* ferrous bromide (FeBr<sub>2</sub>) (P-3m1, #164): r2SCANh energy of formation -0.92 eV/atom; vs lab value: formation enthalpy = -249.8 kJ/mol, or -0.863 eV/atom (298 K)
* beta-sodium ferrite: vdW-DF-cx energy of formation -1.56 eV/atom; vs lab value: formation enthalpy = -698.3 kJ/mol (orthorhombic, 298 K)
* Bi<sub>6</sub>Cu<sub>3</sub>IS<sub>10</sub> (Pnma, #62): r2SCAN energy of formation -0.39 eV/atom
* Mg2Cu (Fddd): revPBE+D3 energy of formation -0.07 eV/atom; vs lab value: formation enthalpy = -26.4 kJ/mol (powder, solution calorimetry in liquid tin)
* KO<sub>10</sub>V<sub>4</sub> (Cmcm, #63): PBEsol energy of formation -2.40 eV/atom
* L12 HfRh<sub>3</sub>: PBE energy of formation -0.72 eV/atom
* Co2Al5 (P63/mmc): vdW-DF3-opt2 energy of formation -0.47 eV/atom; vs lab value: formation enthalpy = -294 kJ/mol (ε)
* MoO<sub>7</sub>SeZn<sub>2</sub> (P2<sub>1</sub>, #4): PBE+D3 (remark: D3 may have made this false) energy of formation -1.49 eV/atom
* InSb2Se4Br (C2/m): r2SCAN energy of formation -0.51 eV/atom
* orthorhombic copper germanate (Pmma, #51): B3LYP energy of formation -1.38 eV/atom
* cubic boron arsenide (F-43m, #216): optB88-vdW energy of formation -0.04 eV/atom
* C15 HfV2 (Fd-3m): rev-vdW-DF2 energy of formation 0.03 eV/atom
* klockmannite CuSe (P63/mmc): r2SCAN energy of formation -0.19 eV/atom; vs lab value: formation enthalpy = -39.5 kJ/mol, or -0.205 eV/atom (298 K)
* iridium trisilicide (IrSi<sub>3</sub>) (P6<sub>3</sub>mc, #186): vdW-DF-cx energy of formation 0.09 eV/atom
* cyanospinel potassium tetracyanocadmate: revPBE+D3 energy of formation -0.04 eV/atom
* wurtzite indium(III) nitride (P6<sub>3</sub>mc, #186): optB88-vdW energy of formation -0.02 eV/atom; vs lab value: formation enthalpy = -21 kJ/mol (wurtzite, 298 K)
* Mn2Mo3O8 (P63mc): LDA energy of formation -2.02 eV/atom
* O<sub>18</sub>Se<sub>5</sub>Sr<sub>2</sub>V<sub>3</sub> (Pnma, #62): SCAN energy of formation -1.88 eV/atom
* SrIn2O4 (Pnma): SCAN energy of formation -2.24 eV/atom
* hexagonal Mn<sub>5</sub>Si<sub>3</sub> (P6<sub>3</sub>/mcm, #193): revPBE energy of formation -0.34 eV/atom; vs lab value: formation enthalpy = -48 kcal/mol (D88, 298 K)
* indium(I) iodide (InI) (Cmcm, #63): r2SCAN energy of formation -0.54 eV/atom; vs lab value: formation enthalpy = -116.3 kJ/mol (298 K)
* AuLa (Pnma, #62): LAK energy of formation -0.86 eV/atom
* potassium peroxide (K<sub>2</sub>O<sub>2</sub>) (Cmce, #64): MS2 energy of formation -1.14 eV/atom; vs lab value: formation enthalpy = -494.1 kJ/mol (298.15 K)
* orthoferrite TbFeO<sub>3</sub>: PBE+D3 energy of formation -2.48 eV/atom; vs lab value: formation enthalpy = -1384 kJ/mol, or -2.869 eV/atom (compiled experimental thermochemistry)
* cubic Laves phase Ir<sub>2</sub>Y: revPBE+D3 energy of formation -0.77 eV/atom; vs lab value: formation enthalpy = -178.2 kJ/mol (powder, direct synthesis calorimetry at 1473 K)
* montebrasite (AlHLiO<sub>5</sub>P): LDA energy of formation -2.70 eV/atom
* anglesite (lead(II) sulfate) (Pnma, #62): BLYP energy of formation -1.36 eV/atom; vs lab value: formation enthalpy = -219.5 kcal/mol, or -1.5864 eV/atom (single crystal, 298 K)
* scheelite-type BaMoO4 (I41/a): rev-vdW-DF2 energy of formation -2.71 eV/atom; vs lab value: formation enthalpy = -1548 kJ/mol
* AlO<sub>8</sub>Te<sub>2</sub>V (P2<sub>1</sub>/c, #14): r2SCAN+rVV10 energy of formation -2.02 eV/atom
* gadolinium orthoferrite (GdFeO3) (Pnma): BLYP energy of formation -2.49 eV/atom; vs lab value: formation enthalpy = -1370 kJ/mol (compiled experimental thermochemistry)
* Bi2Fe4O9 (Pbam): vdW-DF-cx energy of formation -1.31 eV/atom
* Cl<sub>2</sub>NbS<sub>2</sub> (C2/m, #12): r2SCAN+rVV10 energy of formation -1.28 eV/atom